First-principles data

Within DFT-HSE06, TaAsP (space group P-1) is found to have a volume of 16.8 Å³ per atom.

Within DFT-PBEsol, ZnInAlSeTe3 (space group P1) is found to have a formation energy of -0.43 eV per atom.

Within AM05, BaCa4Cd (space group P4/mmm) (+3% biaxial strain in the (001) plane, other dimensions held) is found to have a theoretical band gap of 0.00 eV.

Within DFT-HSE06, PtIr (space group R-3m) (remark: doubtful: it includes the strain energy of another functional's geometry) is found to have a formation energy of 0.10 eV per atom.

Zr2PSeS (space group P2/m) was studied in r²SCAN+D3(BJ), where its mean distance from S to its 3 nearest neighbours equals 2.562 Å and its mean distance from Se to its 3 nearest neighbours equals 2.687 Å.

Pt2CoAl3 (space group P4/mmm) (+0.75% uniaxial strain along [110]) was studied in DFT-HSE06, where its density of states within about 0.2 eV of the Fermi level equals 0.232 states/eV per atom, its energy relative to the unstrained cell equals 0.389 meV/atom and its uniaxial stress, positive in tension equals 1.597 GPa.

CuNi2Mo (space group P4/mmm) was studied in WC (remark: doubtful), where its mean Fermi velocity equals 3.539 10⁵ m/s.

Within DFT-PBEsol, BaScSiF (space group P4/nmm) (-1.5% biaxial strain in the (100) plane) (remark: without LO-TO splitting) is found to have a highest zone-center phonon frequency of 315 cm⁻¹.

Within DFT-HSE06, ordered K0.5Li2.5Bi (space group P3m1) is found to have a formation energy of -0.57 eV per atom.

CdK2GeO4 (space group I-4) was studied in r²SCAN+D3(BJ), where its mean electron effective mass equals 0.41 electron masses.

Within DFT-r2SCAN, NbSbO5 (space group P4/n) is found to have a hole mass (harmonic mean over directions) of 3.347 m_e.

Within DFT-r2SCAN, PdSc5 (space group C2/m) is found to have a formation energy of -0.29 eV per atom.

Within DFT-PBEsol, ordered Cd0.5Hg0.5Se0.5Te0.5 (space group Pm) is found to have a lowest optical phonon at the zone centre (negative if imaginary) of 20.79 cm⁻¹.

CdS (space group P3121) was studied in HISS (remark: doubtful: this method may have relaxed the cell to another structure than the given one), where its volume equals 22.3 Å³ per atom. When CdS (F-43m) is measured, the volume is 24.81 Å³/atom (diffraction).

Within DFT (LDA), hcp Ru (space group P63/mmc) is found to have a bulk modulus of 373 GPa. In the lab, Ru (P63/mmc) shows a bulk modulus of 321 GPa.

BiMgCaI (space group R-3m) was studied in PBEsol+D3, where its volume equals 32.8 Å³ per atom.

Within DFT-PBEsol, TiRaO3 (space group Pm-3m) (remark: doubtful) is found to have a mean electron effective mass of 0.61 electron masses.

Within DFT-r2SCAN, ordered Mo1.5W0.5N (space group Pmm2) is found to have a volume of 12.0 Å³ per atom.

Within MACE-MPA-0 (machine-learned potential), Al3Ga4P4As3 (space group R3m) (remark: without LO-TO splitting) is found to have a highest zone-center phonon frequency of 427 cm⁻¹.

Mg6IrPd2 (space group P-3m1) was studied in DFT-PBEsol, where its volume equals 17.0 Å³ per atom.

KCsAsF6 (space group P3m1) was studied in DFT-HSE06, where its bulk modulus equals 11 GPa.

PbMg4SeTe4 (space group I4/mmm) (at 4 GPa) was studied in DFT-r2SCAN (remark: doubtful), where its static dielectric constant equals 25.7.

Within SOGGA, PtRu2Hf3 (space group P4/mmm) is found to have a volume of 16.8 Å³ per atom.

Al2GaB2N5 (space group Cm) was studied in optB88-vdW (remark: doubtful: it includes the strain energy of another functional's geometry), where its formation energy equals -1.11 eV per atom.